{"compound": "ordered GaSe0.5S0.5", "system": "ultrathin sheet, biaxially strained in plane by -2%", "method": "PBEsol", "remark": "without LO-TO splitting", "ω_max(Γ) [cm⁻¹]": 360}
{"compound": "1T-nickel ditelluride", "space_group": "P-3m1, #164", "system": "under biaxial strain of +2% in the (0001) plane, other dimensions fixed", "method": "PBE+D3(BJ)", "remark": "without LO-TO splitting", "ω_max(Γ) [cm⁻¹]": 210}
{"compound": "Cu3TaTe3Se", "space_group": "R3m, #160", "method": "PBEsol", "atomic volume [Å3/atom]": 24.4}
{"compound": "HfV3O8", "space_group": "Immm, #71", "method": "PBE", "ρ_calc [g/cc]": 5.962, "mean nearest-neighbour distance [Å]": 1.945, "lattice parameter a [Å]": 5.927, "b lattice parameter [Å]": 6.526, "c-axis lattice parameter [Å]": 6.615, "mean distance between the vanadium site and the 6 closest atoms [Å]": 1.946}
{"compound": "Fe5Pt3Ni2", "space_group": "P4/mmm, #123", "system": "biaxially strained by -1.5% in the (100) plane", "method": "PBEsol", "remark": "doubtful", "strain energy per atom [meV/atom]": 8.288}
{"compound": "CaNiV3O10", "space_group": "P-1", "method": "PBE+U", "highest spin moment of any atom [μB]": 1.800}
{"compound": "Cd6S5Se", "space_group": "P-3m1", "method": "MACE-MPA-0 (machine-learned potential)", "shear modulus (VRH average) [GPa]": 29.59, "E_VRH [GPa]": 77.59, "C11 [GPa]": 106.7, "C12 [GPa]": 48.44, "C13 [GPa]": 49.51, "C33 [GPa]": 107.2}
{"compound": "chalcopyrite copper gallium selenide", "system": "-0.5% [001] uniaxial strain", "method": "PET-OMAD-S+D3(BJ) (machine-learned potential)", "remark": "without LO-TO splitting", "ω_max(Γ) [cm⁻¹]": 254, "observed": "unstrained CuGaSe2 (I-42d): highest zone-centre phonon 257 cm⁻¹ (polarised infrared reflectivity)"}
{"compound": "SrScCu10", "space_group": "P6/mmm, #191", "system": "+1.5% [0001] uniaxial strain", "method": "PBE", "lattice parameter a [Å]": 5.060, "c-axis lattice parameter [Å]": 8.325, "ρ_calc [g/cc]": 6.910, "mean nearest-neighbour distance [Å]": 2.588, "minimum first-shell coordination distance d_min of Sr [Å]": 2.921, "d_max from Sr to its first coordination shell [Å]": 3.303}
{"compound": "NbMoCN", "space_group": "P3m1, #156", "system": "+1% [0001] uniaxial strain", "method": "r²SCAN", "atomic volume [Å3/atom]": 10.5}
{"compound": "Y2Sc2InN5", "space_group": "I4mm, #107", "system": "biaxially strained by +2% in the (001) plane", "method": "PBEsol", "calculated minimum direct band gap [eV]": 0.260}
{"compound": "ordered Ge0.5Sn0.5FI", "system": "ultrathin sheet", "method": "HSE06", "remark": "doubtful", "electron affinity χ [eV]": 4.09}
{"compound": "ordered Cd0.5Zn0.5Te", "space_group": "R3m, #160", "system": "biaxially strained by -2.4% in the (0001) plane", "method": "HSE06@PBE", "calculated band-gap energy [eV]": 1.34}
{"compound": "ordered Sn0.25Si0.25Ge0.5", "space_group": "Pm, #6", "system": "under biaxial strain of +1.5% in the (100) plane, other dimensions fixed", "method": "r²SCAN", "mean nearest-neighbour distance [Å]": 2.481, "minimum first-shell coordination distance d_min of Sn [Å]": 2.588, "d_max from Sn to its first coordination shell [Å]": 2.679}
{"compound": "ordered W0.5Mo0.5SSe", "system": "ultrathin sheet, uniaxial ε = +1.6% along the shortest lattice translation", "method": "PBE", "electron affinity χ [eV]": 4.06}
{"compound": "PtRuGeSi", "space_group": "Pmc2_1, #26", "method": "PBE", "remark": "doubtful", "mean density of states in a window of roughly ±0.2 eV centred on E_F [states/eV per atom]": 0.115}
{"compound": "Sr2TiRuO6", "space_group": "P4/mmm, #123", "method": "PBEsol", "E_f [eV per atom]": -2.58}
{"compound": "titanium orthosilicate", "space_group": "Cmmm, #65", "method": "WC", "directional harmonic mean hole mass ⟨1/m_h*⟩⁻¹ [m₀]": 1.837}
{"compound": "SnSiCO6", "space_group": "P2", "method": "PBE", "mean distance between the tin site and the 4 closest atoms [Å]": 1.981}
{"compound": "CaAg2GeO4", "space_group": "I-42m", "system": "+2.4% uniaxial strain along [100], other dimensions held", "method": "r²SCAN", "calculated band-gap energy [eV]": 0.74}
{"compound": "Sn2HfS6", "space_group": "P-3m1", "system": "-2% biaxial strain in the (0001) plane", "method": "r2SCAN+D3(BJ)", "conduction-band effective mass [m₀]": 0.52}
{"compound": "nickel disilicide", "space_group": "Fm-3m, #225", "system": "-4.5% [001] uniaxial strain, lateral dimensions fixed", "method": "GFN1-xTB (tight binding)", "softest optical mode frequency at q = 0 (negative if unstable) [cm⁻¹]": 192.2}
{"compound": "ordered In0.5Ga0.5Se", "space_group": "R3m, #160", "method": "LDA", "atomic volume [Å3/atom]": 26.0}
{"compound": "AsAlO3", "space_group": "R3m, #160", "method": "SevenNet-l3i5+D3(BJ) (machine-learned potential)", "shear modulus (VRH average) [GPa]": 55.45, "E_VRH [GPa]": 143.7, "C11 [GPa]": 256.4, "C12 [GPa]": 115.2, "C13 [GPa]": 40.67, "C33 [GPa]": 185.4}